Calculated properties

Crystal  Symmetry  Case  Method  Result  lab value
Ba$_{5}$Bi$_{2}$OS  P4/mmm  -  r²SCAN  directionally averaged hole effective mass (harmonic mean) 0.238 m_e; VRH shear modulus G 21.48 GPa; modulus of elasticity (Hill average) 53.68 GPa; elastic stiffness c11 67.83 GPa; elastic stiffness c12 18.64 GPa  -
V$_{2}$Sn$_{2}$S$_{5}$Se$_{3}$  Pm  -  HSE06+D3(BJ)  maximum atom-resolved spin moment 1.504 μ_B  -
intermetallic CoPt$_{4}$Zn  P4/mmm  -  GGA-PBEsol  calculated bandgap 0.00 eV  -
W2CrMn  Fm-3m  on the lattice of Nb2CrMn  HSE  compression modulus 199 GPa  -
In$_{3}$BN$_{2}$P$_{2}$  P3m1  -3.6% biaxial strain in the (0001) plane, other dimensions held  r²SCAN  calculated bandgap 0.00 eV  -
In2HfSiO7  Cm  +0.8% uniaxial strain along [001]  HSE  calculated bandgap 4.49 eV  -
ScNiO$_{3}$ (scandium nickel oxide)  Pnma  spins alternating (010) planes  r²SCAN  density ρ 5.267 g/cm3; average distance from each atom to its closest neighbor 1.930 angstrom  -
AgInSeTe  R3m  -2.4% biaxial strain in the (0001) plane  WC  N(E) within ~0.2 eV of E$_{F}$ 0.303 states/eV per atom  -
YSc$_{2}$In$_{2}$N$_{5}$ (yttrium scandium indium nitride)  C2/m  -  MACE-MPA-0 (machine-learned potential)  ΔE$_{f}$ -1.00 eV/atom  -
La$_{6}$O$_{6}$SeS$_{2}$  P-31m  on the lattice of Yb6O6SeS2  r²SCAN  compression modulus 275 GPa  -
intermetallic BeZrIrAl  F-43m  -  GGA-PBEsol  electron effective mass m* 1.41 m_e  -
intermetallic CoPtPd$_{2}$  Pmmm  -  GGA-PBEsol  magnetization M 0.75 μ_B/atom  -
Ga4Al3N4As3  Imm2  -  HSE  calculated bandgap 0.00 eV  -
K$_{2}$ZrTaN$_{6}$ (potassium zirconium tantalum nitride)  P4/mmm  P4/mmm order with 33% unlike pairs  r2SCAN+SOC  mean atomic volume 14.9 Å3/atom  -
CuP$_{2}$MoSe$_{6}$  C2  -  r2SCAN+rVV10  mean atomic volume 22.8 Å3/atom  -
C$_{10}$HgMn$_{2}$O$_{10}$  P-1  -  r2SCAN+rVV10  lattice parameter a 6.092 angstrom; lattice parameter b 6.114 angstrom; cell parameter along the c axis 9.247 angstrom; density ρ 2.895 g/cm3; average distance from each atom to its closest neighbor 1.267 angstrom; shortest center-to-vertex distance in the O coordination polyhedron 1.144 angstrom  a = 6.325 Å (single crystal, single-crystal X-ray diffraction, on the paper's own axes)